YbMg2Sb2 (P-3m1): theory against experiment

Mean speed of sound
- calculated, r2SCAN+rVV10: 2.61 km/s
- experiment: 2.786 km/s (polycrystal, 95% dense, 295 K, sing-around ultrasonic)

Volume
- calculated, PBE: 28.3 Å³/atom
- calculated, PBEsol: 27.43 Å³/atom
- calculated, r2SCAN+rVV10: 27.48 Å³/atom
- calculated, MACE-MPA-0+D3(BJ) (machine-learned potential): 27.48 Å³/atom
- calculated, r2SCAN: 28.02 Å³/atom
- calculated, rVV10: 28.94 Å³/atom
- calculated, MACE-MPA-0 (machine-learned potential): 28.87 Å³/atom
- calculated, HSE06: 28.5 Å³/atom
- experiment: 28.24 Å³/atom (diffraction)

Lattice constant a
- calculated, r2SCAN: 4.647 Å
- calculated, PBEsol: 4.624 Å
- experiment: 4.65 Å (diffraction)